DFT results

1. Ca2BiTaO6 [Pmm2]: vdW-DF-C09 (remark: doubtful: it includes the strain energy of another functional's geometry) E_form -2.59 eV/atom
2. InTaO3 [R32]: PBE E_form -2.05 eV/atom
3. M'-yttrium tantalate [No. 13]: r2SCAN E_form -3.60 eV/atom [measured: formation enthalpy -3.571 eV/atom (M' monoclinic, powder, 298 K, oxide melt solution calorimetry with literature oxide enthalpies)]
4. HfZrSnS6 [P3m1]: r²SCAN+D3(BJ) E_form -1.45 eV/atom
5. ThSb2 [P4/nmm]: MACE-MPA-0 (machine-learned potential) E_form -0.78 eV/atom
6. trigonal Cu2InAlO4 [No. 164]: PBE E_form -1.48 eV/atom
7. orthorhombic Hf3VO8 [No. 25]: LDA E_form -3.57 eV/atom
8. cubic Cs3Bi (cesium bismuthide) [No. 225]: PET-OMat-S (machine-learned potential) E_form -0.32 eV/atom
9. Ba2TiPbO6 [Fm-3m]: SevenNet-l3i5 (machine-learned potential) E_form -2.39 eV/atom
10. tetragonal Sn3ZnO4 [No. 99]: r²SCAN+rVV10 E_form -1.36 eV/atom
11. tetragonal LiLaTi2O6 [No. 121]: LDA (remark: doubtful: it includes the strain energy of another functional's geometry) E_form -3.36 eV/atom
12. tetragonal LiCuH2 [No. 123]: LDA (remark: doubtful: it includes the strain energy of another functional's geometry) E_form -0.22 eV/atom
13. orthorhombic MnFeSeTe [No. 25]: LDA (remark: doubtful: it includes the strain energy of another functional's geometry) E_form -0.15 eV/atom
14. Co3NiSi4 [R3]: SevenNet-l3i5 (machine-learned potential) E_form -0.60 eV/atom
15. GaIn2PAs2 [I-4m2]: PBE+D3(BJ) E_form -0.21 eV/atom
16. tetragonal Sn2ZnH6 [No. 139]: PBEsol E_form 0.36 eV/atom
17. tetragonal Sr2TiNbO6 [No. 123]: PBEsol (remark: doubtful: it includes the strain energy of another functional's geometry) E_form -3.10 eV/atom
18. monoclinic SiGe [No. 8]: LDA E_form 0.01 eV/atom
19. K2ZnH2Br2 [P4/mmm]: PBE+D3(BJ) E_form -0.83 eV/atom
20. hexagonal Na6PBi [No. 187]: SevenNet-0 (machine-learned potential) E_form -0.32 eV/atom
21. defect chalcopyrite cadmium thiogallate: AM05 E_form -0.65 eV/atom
22. orthorhombic Mg2Cd2STe3 [No. 25]: r2SCAN E_form -0.89 eV/atom
23. tetragonal AlAsO4 (aluminum arsenate) [No. 82]: PBE E_form -1.98 eV/atom [measured: AlAsO4 (P3121): formation enthalpy -1431.1 kJ/mol, or -2.4721 eV/atom (298.15 K)]
24. monoclinic In7AlN8 [No. 8]: LDA (remark: doubtful: it includes the strain energy of another functional's geometry) E_form -0.37 eV/atom
25. monoclinic Pt2CoNi [No. 10]: PBEsol E_form -0.03 eV/atom
26. Ti2NiSi6 [Immm]: LDA (remark: doubtful: it includes the strain energy of another functional's geometry) E_form -0.33 eV/atom
27. orthorhombic BaSnZr2O6 [No. 25]: MACE-MPA-0 (machine-learned potential) E_form -2.97 eV/atom
28. trigonal GeSi2C2Sn [No. 156]: r2SCAN E_form 0.42 eV/atom
29. orthorhombic SrCdAsBr [No. 25]: PBE+D3(BJ) E_form -0.97 eV/atom
30. rhombohedral PbZnSSe [No. 160]: PET-OMAD-S (machine-learned potential) E_form -0.48 eV/atom
31. rhombohedral Ga4PAs2Sb [No. 160]: r2SCAN (remark: doubtful: it includes the strain energy of another functional's geometry) E_form -0.37 eV/atom
32. rhombohedral Sn2ZrTiO6 [No. 160]: WC (remark: doubtful: it includes the strain energy of another functional's geometry) E_form -2.43 eV/atom